Experimentally, Li2CO3 (C2/c) has a highest zone-centre phonon of 1468 cm⁻¹ (powder, ATR infrared spectroscopy).
Task: estimate the r²SCAN result for lithium carbonate in C2/m (remark: without LO-TO splitting).
Answer: highest zone-center phonon 1483 cm-1

Task: estimate the GGA-PBE result for scandium arsenate in I-4 (same cell size and shape as AlAsO4) (remark: without LO-TO splitting).
Answer: highest zone-center phonon 860 cm-1